First-principles data

Task: estimate the DFT (PBEsol) result for YSeS (space group P4/nmm).
Answer: volume 21 Å³/atom

Task: estimate the r2SCAN+rVV10 result for Ba4RhBi (space group R-3m).
Answer: magnetic moment 0.0 μB/atom

Task: estimate the DFT (PBE) result for γ''-Ni3Nb (compare: structure).
Answer: volume in PBE 12.41 Å³ per atom and formation energy in PBE -0.306 eV per atom
When it is measured, the volume is 12.14 Å³/atom (diffraction). When Ni3Nb (δ) is measured, the formation enthalpy is -130 kJ/mol, or -0.33 eV/atom.

Q: What does DFT (r2SCAN) give for ZnHfF6 (space group P312)?
A: The formation energy is -3.5 eV/atom.